Simulation summary

Compound & Symmetry & System & Theory & Remark & Result & expt. \\
\hline
ScMnRuSi2 & I-4m2 & neutral Si vacancy, 25-atom cell & DFT-PBEsol & - & density of states N(E) averaged over approximately E$_F$ ± 0.4 eV 0.643 states/eV per atom; spin polarisation near the Fermi level -1.13 %; net μ$_{spin}$ per cell 13.21 μB; largest on-site spin moment 2.688 μB & - \\
C3 O2 Ti6 & C2/m, no. 12 & - & DFT-HSE06 & - & computed energy band gap 0.00 eV & - \\
Al1 Mn2 Ta1 & Fm$\bar{3}$m, no. 225 & - & DFT-r2SCAN & - & computed energy band gap 0.00 eV & - \\
Nb1 Ti5(110) surface & Amm2, no. 38 & slab thickness = 7.8 Å & DFT-HSE06 & - & density of states N(E) averaged over approximately E$_F$ ± 0.2 eV 0.688 states/eV per atom & - \\
Al3 As5 Ga6 Sb3 Te1 & Cm, no. 8 & dopants on nearby sites & PET-OMAD-S (machine-learned potential) & doubtful: the cells may differ in a second way, such as a distortion that only some of them made, so their differences needn't come from the stated change & pairwise interaction energy ΔE$_{int}$ (positive = repulsive) 0.452 eV & - \\
Al1 Cu2 La1 Mg1 & I$\bar{4}$m2, no. 119 & La-site Sr (Sr$_{La}$), 1 out of 5 & DFT-PBEsol & - & density of states N(E) averaged over approximately E$_F$ ± 0.4 eV 0.702 states/eV per atom & - \\
C3 O1 Zr4 & Cmmm, no. 65 & - & DFT-r2SCAN & - & density of states N(E) averaged over approximately E$_F$ ± 0.4 eV 0.243 states/eV per atom & - \\
Pd2 Si2 Sr1 & - & (100) surface slab, about 8 Å thick, with copper in place of the outermost palladium & HISS+SOC & - & computed energy band gap 0.00 eV & - \\
Ca2IrRh3 & R-3m & - & DFT-PBEsol & - & density of states N(E) averaged over approximately E$_F$ ± 0.4 eV 1.056 states/eV per atom & - \\
CdI2-type CaI$_2$ & - & two-dimensional (2D) nanosheet, 2-layer & HSE06+D3 & - & mean distance to the closest neighbouring atom 3.145 Å; vertical height h between the lowest and highest atoms 10.62 Å; mean layer spacing 7.103 Å & - \\
Mg2 N2 Zn1 & I4/mmm, no. 139 & - & DFT-PBEsol & - & atomic volume 11.9 A^3/atom & - \\
Fe2 Mn1 Ni3(100) surface & P4/nmm, no. 129 & slab thickness = 5.2 Å & DFT-r2SCAN & - & surface formation energy 2.25 J/m² & - \\
Nb10Se3O & Amm2 & - & r2SCAN+D3(BJ) & - & computed energy band gap 0.00 eV & - \\
MgBi2O6 & P42/mnm & Au substituting for Mg, 1 in 4 & CAM-B3LYP & doubtful: the moment doesn't fit the electron count, so bands are partly filled on this k-mesh & computed maximum gap around the Fermi energy 0.882 eV; computed energy gap between occupied and unoccupied states 0.000 eV; net μ$_{spin}$ per cell 1.25 μB; largest on-site spin moment 0.608 μB & undoped MgBi2O6 (P42/mnm): band gap 1.8 eV (powder, optical band gap) \\
Br6 Mg2 Ni1 & C2/m, no. 12 & - & rVV10 & - & softest optical mode frequency at q = 0 (negative if unstable) 51.61 cm^-1 & - \\
Co1 Sn4(100) surface & P4/nbm, no. 125 & slab thickness = 12.4 Å & DFT-HSE06 & doubtful & density of states N(E) averaged over approximately E$_F$ ± 0.2 eV 0.327 states/eV per atom & - \\